Simulation summary

With EAM (force field), we obtain for TiAgCu4 (F-43m, no. 216) (+1.5% shear strain between [001] and [110]) an energy difference ΔE with respect to the unstrained lattice of 0.573 meV/atom and a τ of 0.882 GPa.

With HISS, we obtain for WNi4 (R-3m) (remark: doubtful: the cell isn't fully relaxed) an atomic volume of 13.0 Å³/atom. Measurements on WNi4 (I4/m) find a volume of 11.67 Å³/atom (diffraction).

With r2SCAN+rVV10, we obtain for GaAlSb2 (I-42d) a CBM effective mass of 0.16 m₀.

With DFT (PBEsol), we obtain for TlIn3Br4 (Cmmm, no. 65) an E_form of -0.73 eV per atom.

With HSE06 hybrid DFT, we obtain for CdMn4Se4Te (Cm) (on the lattice of CdZn4Se4Te) a magnetic moment per atom of 2.00 Bohr magnetons per atom.

Calculations on rhombohedral perovskite lanthanum aluminum oxide (+0.8% uniaxial strain along [0001]) with DFT (PBEsol) (remark: without LO-TO splitting) yield a highest optical phonon frequency at Γ of 748 cm⁻¹.

With PET-OMAD-S (machine-learned potential), we obtain for La2W4Si3GeC2 (I4mm) a polycrystalline shear modulus in the Voigt-Reuss-Hill approximation of 89.14 GPa, a polycrystalline Young's modulus (Hill) of 226.6 GPa, a highest Gamma-point phonon wavenumber of the calculated cell of 746.0 cm⁻¹, a ΔH_mix relative to LaW2Si2C (P4/mmm) and LaW2Ge2C (P4/mmm) of -2.700 meV/atom, a Poisson's ratio (Voigt–Reuss–Hill average) of 0.271 and a polycrystalline longitudinal sound velocity of 5.283 km s⁻¹.

Calculations on Zr2ZnC (R-3m, no. 166) with DFT (PBEsol) yield a c13 of 72.22 GPa, a c33 of 147.7 GPa, a c44 of 88.08 GPa, a direction-averaged ωp of 3.615 eV, an unscreened plasma energy in the basal plane of 4.001 eV and a bare c-axis plasma frequency ωp,c of 2.682 eV.

With r2SCAN meta-GGA, we obtain for Rb3NaAuICl2 (Pm) an average Na-site bond length (6 nearest neighbors) of 3.167 Å.

With sX-LDA, we obtain for Cd3AsBr2Cl (Pm, no. 6) a computed direct gap Eg,dir of 1.254 eV.

With SevenNet-0 (machine-learned potential), we obtain for Cu2InO4 (I4_1/a, no. 88) a c44 of 37.12 GPa, a Poisson's ratio (Voigt–Reuss–Hill average) of 0.350, a polycrystalline longitudinal sound velocity of 5.451 km s⁻¹, a polycrystalline shear wave velocity of 2.616 km s⁻¹ and a θD from elastic constants of 397.2 K.

Calculations on yttrium vanadate (P2/c, no. 13) (on the lattice of InVO4) with rev-vdW-DF2+U yield a computed band gap of 2.44 eV. As measured, unstrained YVO4 (I41/amd) has a band gap of 3.8 eV.